First-principles data

Task: estimate the PET-OMat-S (machine-learned potential) result for PtSnSe [P213].
Answer: volume per atom 21 Å3/atom

Q: What does PET-OMAD-S (machine-learned potential) give for SnCs4GeI12 [R-3m, #166]?
A: The volume per atom is 41 Å3/atom.

Q: What does PET-OMat-S (machine-learned potential) give for Al4AsP2Sb [Cm, #8]?
A: The volume per atom is 24 Å3/atom.

Experiment gives MgGeO3 (R-3) a volume of 9.67 Å³/atom (diffraction).
Task: estimate the GGA-PBE result for MgGeO3 ilmenite.
Answer: volume per atom 10 Å3/atom